Compound, Symmetry, Method, Result, experiment
aragonite-type SrCO₃, -, r2SCAN+rVV10, crystal cohesive energy 6.15 eV per atom, -
K₃SbS₄, Cmc2₁, r2SCANh, calculated minimum vertical gap between the valence and conduction bands 3.40 eV, -
zircon-type LuVO₄, -, r2SCAN, a-axis length 7.016 Å; lattice parameter c 6.215 Å, "a = 7.024, c = 6.229 Å (zircon-type, single crystal, 296 K, single-crystal X-ray diffraction)"
In₆S₇, P2₁/m, PBE0, volume 23 Å^3/atom, volume = 22.86 Å³/atom (diffraction)
Os2Si3, Pbcn, optB88-vdW, a-axis length 11.288 Å; b lattice parameter 9.036 Å; lattice parameter c 5.647 Å, "a = 11.094, b = 8.927, c = 5.551 Å (diffraction, on the paper's own axes)"
cubic Cs₂AgBiCl₆, -, optB88-vdW, formation energy from the elements -1.6 eV per atom, -
Zr₅Ge₃, P6₃/mcm, RPBE, a-axis length 8.146 Å; lattice parameter c 5.670 Å, "a = 7.99 Å (Mn5Si3 type, at 31.2% Ge)"
Tl₂TeBr₆, P4/mnc, HSE06, calculated minimum vertical gap between the valence and conduction bands 3.07 eV, optical gap = 2.06 eV (optical)
ScAlO₃ perovskite, Pnma, HSEsol, a-axis length 5.185 Å; b lattice parameter 7.150 Å; lattice parameter c 4.890 Å, "a = 5.232, b = 7.205, c = 4.937 Å (283 K, diffraction, on the paper's own axes)"
BaTi₄O₉, Pmmn, HSE06, calculated electronic band gap 4.5 eV, band gap = 3.7 eV
chalcopyrite-type ZnGeP₂, -, vdW-DF2, calculated minimum vertical gap between the valence and conduction bands 0.45 eV, "smallest direct gap = 2.39 eV (300 K, reflectance spectra)"
V₂CAs MAX phase, -, r2SCANh, magnetic moment 0.0 μB per atom, -
perovskite KCuF₃, I4/mcm, PBE, a-axis length 5.993 Å; lattice parameter c 7.918 Å, "a = 4.141 Å (tetragonal polytype, I4/mcm, perovskite subcell)"
ordered GaSn₀.₅Ge₀.₅S₃, Fdd2, "HSE06, corrected for spin-orbit coupling", calculated minimum vertical gap between the valence and conduction bands 2.08 eV, -
1T-ZrS₂, P3̄m1, HSEsol, volume 23 Å^3/atom, -
beta-Na₂S₂, P6₃/mmc, PBE, calculated minimum vertical gap between the valence and conduction bands 1.22 eV, -